At the MACE-MPA-0+D3(BJ) (machine-learned potential) level, rhombohedral Ga4P2AsSb (No. 160) (remark: doubtful: the cell is unstable against strain in DFT) shows a single-crystal elastic constant C44 of 32.01 GPa, a Poisson's ratio (Hill) of 0.294, a Vickers hardness HV from an empirical formula of 5.091 GPa, a polycrystalline longitudinal sound velocity of 4.856 km/s, a polycrystalline shear wave velocity of 2.625 km/s and a Debye temperature (elastic) of 307.6 K.

At the PET-OMat-S (machine-learned potential) level, monoclinic ordered Si0.5Ge2.5N4 (No. 6) (+1.5% [001] uniaxial strain, lateral dimensions fixed) shows an E(ε) − E(0) of 2.527 meV per atom and a longitudinal stress in uniaxial tension (+) or compression (−) of 4.368 GPa.

At the r2SCAN level, hexagonal KCaLuH6 (No. 187) shows an effective mass of electrons of 0.70 m₀.

According to PBE, cubic Laves phase HfCo2 (ferromagnetic configuration) has a V/N of 13.5 A^3/atom. Measurements on HfCo2 (Fd-3m) find a volume of 13.68 Å³/atom (diffraction).